Simulation summary

| Formula | Space group | Case | experiment | Theory | Remark | Volume [Å³/atom] |
|---|---|---|---|---|---|---|
| ordered PbSe0.5S1.5 | Cmmm, #65 | - | - | PET-MAD-S 1.6 (machine-learned potential) | - | 24.9 |
| tetragonal CHN | - | at 4 GPa | - | HSE06+D3 | - | 10.3 |
| Sr2LuInTe4 | P2/m | at 3 GPa | - | PET-MAD-S 1.6 (machine-learned potential) | - | 32.0 |
| ordered GaP0.75As0.25 | I-42m, #121 | - | - | GFN1-xTB (tight binding) | - | 22.8 |
| NiCaO2 | Pmmn, #59 | at 2 GPa | - | CHGNet 0.3.0 (machine-learned potential) | - | 11.5 |
| W3VTa2 | P4/mmm, #123 | - | - | MACE-MPA-0 (machine-learned potential) | - | 16.4 |
| AlNiHf | P-62m, #189 | -2.4% uniaxial strain along [1-100] | - | CHGNet 0.3.0 (machine-learned potential) | - | 15.6 |
| ordered Mg0.5Hg0.5SnAs2 | I-4, #82 | - | - | r²SCAN50 | - | 26.8 |
| Pd3Pt2CoMn2 | Amm2, #38 | at 5 GPa | - | PET-OMat-S (machine-learned potential) | - | 14.0 |
| Co2Zr2Hf3 | C2/m, #12 | - | - | GGA-PBEsol | - | 18.3 |
| In8Ag | I4/mmm, #139 | at 2 GPa | - | PET-OMat-S (machine-learned potential) | - | 24.9 |
| AlLi3La2Ge4 | P-4m2, #115 | - | - | GGA-PBEsol | - | 18.9 |
| Fe3Mn | P6_3/mmc, #194 | - | - | r²SCAN | doubtful | 13.0 |
| CdSc2Zr | P4/mmm | - | - | r²SCAN | - | 22.9 |
| Ni5IrWTa | Amm2, #38 | - | - | r²SCAN+rVV10 | - | 12.2 |
| C12H30I4N2 | C2/m | at 6 GPa | C12H30I4N2 (C2/m) at ambient pressure: volume = 11.72 Å³/atom (295 K, diffraction) | r²SCAN | - | 8.7 |
| ordered InP0.2Sb0.8 | I-4, #82 | at 3 GPa | - | GGA-PBEsol | - | 30.7 |
| Pb2NiBa | Cmcm, #63 | - | - | SevenNet-l3i5 (machine-learned potential) | - | 29.5 |
| W8Ta2Hf | C2/m, #12 | - | - | r²SCAN | - | 16.6 |
| SnAg2BaTeS2Se | P1, #1 | - | - | GGA-PBEsol | - | 27.0 |
| Ag3TeO3F3 | R3, #146 | - | - | HSE06 | doubtful: it relaxed to a cell whose proportions differ from the given one's by over 8% | 15.4 |
| USb2 | P4/nmm, #129 | +1.5% uniaxial strain along [100] | unstrained USb2 (P4/nmm): volume = 26.59 Å³/atom (diffraction) | SevenNet-0 (machine-learned potential) | - | 26.9 |
| GaWF6 | F-43m, #216 | - | - | r²SCAN | doubtful | 18.1 |
| La5BaTe8 | I-4, #82 | - | - | SevenNet-0 (machine-learned potential) | - | 33.7 |